{"formula": "orthorhombic ordered CsSnCl1.5Br1.5", "sg": "Pmm2, No. 25", "measured": "CsSnCl1.5Br1.5 (alloy, Pm-3m): band gap 2.26 eV (diffuse reflectance)", "xc": "r²SCAN", "calculated band gap [eV]": 1.1}
{"formula": "rhombohedral AgInPI", "sg": "R3m, No. 160", "xc": "GGA-PBEsol", "calculated band gap [eV]": 0.0}
{"formula": "tetragonal GdAgAl3", "sg": "I4mm, No. 107", "xc": "PW91", "calculated band gap [eV]": 0.0}
{"formula": "tetragonal GeTiO3", "sg": "P4mm, No. 99", "xc": "rev-vdW-DF2", "calculated band gap [eV]": 1.6}